First-principles data

Mg8Pd (I4/mmm) was studied in GGA-PBE, where its density ρ equals 2.65 g cm⁻³, its energy of cohesion equals 1.89 eV/atom and its density of states at the Fermi level equals 0.35 per eV per atom.

AuMg3 (P63/mmc) was studied in r²SCAN, where its formation energy from the elements equals -0.37 eV/atom.

Cu3N4H12Br4 (I4/m) was studied in HSE, where its formation energy from the elements equals -0.49 eV/atom.

KI (Fm-3m) was studied in r2SCAN+U, where its mean atomic volume equals 44.6 Å³/atom. Experimentally, it has a volume of 44.09 Å³/atom (diffraction).